{"formula": "Cd4Se2STe", "sg": "Pm", "xc": "Stillinger-Weber (force field)", "mean atomic volume [Å³/atom]": 28}
{"formula": "In₂YCsBr₆", "sg": "R3, rhombohedral", "xc": "DFT (LDA)", "remark": "doubtful: it relaxed to a cell whose proportions differ from the given one's by over 8%", "mean atomic volume [Å³/atom]": 36}
{"formula": "Ta3W2V", "sg": "P4/mmm", "xc": "hybrid DFT (HSE06)", "mean atomic volume [Å³/atom]": 16}
{"formula": "ordered BeZnTe₀.₅S₁.₅", "sg": "Cm, monoclinic", "xc": "r²SCAN+D4", "mean atomic volume [Å³/atom]": 19}
{"formula": "BiInY₆O₂", "sg": "Fm-3m, cubic", "case": "uniaxially strained by +1% along [110]", "xc": "DFT (LDA)", "mean atomic volume [Å³/atom]": 21}
{"formula": "AlIn₂P₂As", "sg": "P3m1, trigonal", "case": "(0001) in-plane biaxial strain of -1.5%", "xc": "PET-MAD-S 1.6 (machine-learned potential)", "mean atomic volume [Å³/atom]": 24}
{"formula": "ordered In₀.₅Ga₀.₂₅Al₀.₂₅P", "sg": "Cm, monoclinic", "case": "(100) in-plane biaxial strain of -1.2%", "xc": "DFT (LDA)", "mean atomic volume [Å³/atom]": 22}
{"formula": "In₂SrBa₂AsP₃", "sg": "Cm, monoclinic", "xc": "r²SCAN+D3(BJ)", "mean atomic volume [Å³/atom]": 28}
{"formula": "ordered Na₀.₅Li₀.₅ScTe₂", "sg": "I-4, tetragonal", "xc": "DFT (PBEsol)", "mean atomic volume [Å³/atom]": 35}
{"formula": "Ti2Se3", "sg": "R-3c", "xc": "GFN1-xTB (tight binding)", "mean atomic volume [Å³/atom]": 20}
{"formula": "L21 GaRu₂V", "xc": "SevenNet-l3i5 (machine-learned potential)", "mean atomic volume [Å³/atom]": 14}
{"formula": "TiHf₂GeC₄", "sg": "P3m1, trigonal", "xc": "MACE-MPA-0+D3(BJ) (machine-learned potential)", "remark": "doubtful: it relaxed to a cell whose proportions differ from the given one's by over 8%", "mean atomic volume [Å³/atom]": 14}
{"formula": "SrSb2", "sg": "P21/m", "xc": "DFT (r2SCAN)", "mean atomic volume [Å³/atom]": 33}
{"formula": "Zn₂Au₂Ba₃As₄", "sg": "P-3m1, trigonal", "case": "uniaxially strained by +1.5% along [1-100]", "xc": "SevenNet-l3i5 (machine-learned potential)", "mean atomic volume [Å³/atom]": 27}
{"formula": "TiGeSi₂O₈", "sg": "Immm, orthorhombic", "case": "(001) in-plane biaxial strain of +0.8%", "xc": "DFT (r2SCAN)", "mean atomic volume [Å³/atom]": 9}
{"formula": "HgNiPt₄", "sg": "P4/mmm, tetragonal", "xc": "GAM", "mean atomic volume [Å³/atom]": 16}
{"formula": "CdSiN₂", "sg": "I-42d, tetragonal", "xc": "DFT (PBEsol)", "mean atomic volume [Å³/atom]": 12}
{"formula": "NiTaP2", "sg": "P63/mmc", "xc": "r²SCAN+rVV10", "mean atomic volume [Å³/atom]": 14}
{"formula": "ordered CaMgAu₂Al₀.₅Ga₀.₅", "sg": "C222, orthorhombic", "xc": "WC", "mean atomic volume [Å³/atom]": 21}
{"formula": "InZn₂Hf₃", "sg": "P4/mmm, tetragonal", "case": "uniaxially strained by -0.5% along [001]", "xc": "OFR2", "mean atomic volume [Å³/atom]": 18}
{"formula": "orthorhombic SiS₂", "xc": "r²SCAN+D3(BJ)", "mean atomic volume [Å³/atom]": 24, "expt.": "volume 24.65 Å³/atom (diffraction)"}
{"formula": "ordered Cd₀.₂₅Zn₀.₇₅Se₀.₅Te₀.₅", "sg": "R3m, rhombohedral", "case": "uniaxially strained by +2.25% along [11-20]", "xc": "DFT (PBEsol)", "mean atomic volume [Å³/atom]": 27}
{"formula": "WV₃", "sg": "Cmcm, orthorhombic", "xc": "DFT (r2SCAN)", "mean atomic volume [Å³/atom]": 14}
{"formula": "TaTi₃N", "sg": "Pm-3m, cubic", "xc": "SevenNet-0 (machine-learned potential)", "mean atomic volume [Å³/atom]": 14}